GGA-PBEsol run on hcp Re, ε_biax = +1.5% in the (101̄0) plane finished: cell volume per atom = 14.8 Å^3/atom; vs experiment: unstrained Re (P63/mmc): volume = 14.71 Å³/atom (diffraction)
GGA-PBEsol run on MoVC2 in P-3m1 finished: cell volume per atom = 9.7 Å^3/atom
GGA-PBE run on Y2C in R-3m, +3% biaxial strain in the (0001) plane finished: cell volume per atom = 24.1 Å^3/atom; vs experiment: unstrained Y2C (R-3m): volume = 22.71 Å³/atom (diffraction)
r²SCAN run on β-Sn in I41/amd, at 8 GPa finished: cell volume per atom = 24.6 Å^3/atom; vs experiment: Sn (I41/amd) at ambient pressure: volume = 27.06 Å³/atom (298 K, diffraction)
PBE+D3 run on diamond-cubic Ge finished: cell volume per atom = 23.9 Å^3/atom; vs experiment: volume = 22.64 Å³/atom (298 K, diffraction)
PBE+D3(BJ) run on rhombohedral LaAlO₃ in #167, ε_biax = +1% in the (0001) plane finished: cell volume per atom = 11.1 Å^3/atom; vs experiment: unstrained LaAlO3 (R-3c): volume = 10.85 Å³/atom (diffraction)
r²SCAN run on TiMo3 in Cmmm finished: cell volume per atom = 15.7 Å^3/atom
GGA-PBEsol run on beta-BaCu₂S₂, ε_biax = +1.5% in the (001) plane finished: cell volume per atom = 18.6 Å^3/atom; vs experiment: unstrained BaCu2S2 (Pnma): volume = 19.67 Å³/atom (diffraction)
MEAM (force field) run on cubic V in #229 finished: cell volume per atom = 13.9 Å^3/atom; vs experiment: volume = 13.83 Å³/atom (298 K, diffraction)
GGA-PBEsol run on B1 PbSe finished: cell volume per atom = 28.4 Å^3/atom; vs experiment: volume = 28.45 Å³/atom (120 K, diffraction)
PET-MAD-S 1.6 (machine-learned potential) run on 1T-LiTiS2 in P-3m1 finished: cell volume per atom = 15.8 Å^3/atom; vs experiment: volume = 16.03 Å³/atom (diffraction)
GGA-PBEsol run on fluorite-type SrCl₂ finished: cell volume per atom = 27.4 Å^3/atom; vs experiment: volume = 28.30 Å³/atom (diffraction)